Simulation summary

Ba₃Hf₂O₇ (barium hafnium oxide) in I4/mmm was studied in HSE06+D3, where its E_f equals -2.97 eV atom⁻¹.
LiF (lithium fluoride) in P6₄22 was studied in DFT-HSE06, where its calculated band gap E_g equals 10.28 eV. Measurements on LiF (Fm-3m) find a band gap of 13.7 eV (single crystal, direct).
Within DD-RSH-CAM with spin-orbit coupling, Sr₂BN₂(N₃) in P2/m is found to have a calculated DD-RSH-CAM E_g(min. direct) − E_g(fundamental) of 0.00 eV.
Within DFT-r2SCAN, LiZn4As3 in R-3m is found to have a net magnetic moment μ of 0.00 Bohr magnetons per atom.
MoAlB MAB phase was studied in DFT-r2SCAN, where its shear modulus of elasticity equals 154 GPa and its E-modulus equals 377 GPa. Experiment gives MoAlB (Cmcm) a shear modulus of 151.2 GPa (layered orthorhombic MoAlB, ceramic, 300 K, resonant ultrasound spectroscopy) and a Young's modulus of 372.9 GPa (layered orthorhombic MoAlB, ceramic, 300 K, resonant ultrasound spectroscopy).
Na₂CoTiO₄ (sodium cobalt titanium oxide) in P2/c was studied in r2SCAN+U, where its V/N equals 10.6 Å^3/atom.
Li₃SbS₄ in Pmn2₁ was studied in r2SCAN+rVV10, where its net magnetic moment μ equals 0.00 Bohr magnetons per atom.
VFe2Co in Fm-3m was studied in DFT-PBE, where its E_f equals -0.08 eV atom⁻¹.
PbO in Pnma was studied in r2SCAN+rVV10, where its shear modulus of elasticity equals 10 GPa and its E-modulus equals 27 GPa.
La₂CrRhO₆ (lanthanum chromium rhodium oxide) in I4/m was studied in DFT-PBE, where its net magnetic moment μ equals 0.30 Bohr magnetons per atom.
Within DFT-PBE, BaGaSnH (barium gallium tin hydride) in P3m1 is found to have a net magnetic moment μ of 0.00 Bohr magnetons per atom.
Within r2SCAN's bands with HSE06's correction to the gap (with spin-orbit coupling), Tl₂HgSnSe₄ (thallium mercury tin selenide) in I4̄2m (temperature: 300, carriers: holes, doping: 19) is found to have a calculated energy gap including spin-orbit interaction of 1.05 eV. As measured, Tl2HgSnSe4 (I-42m) has a band gap of 1.26 eV.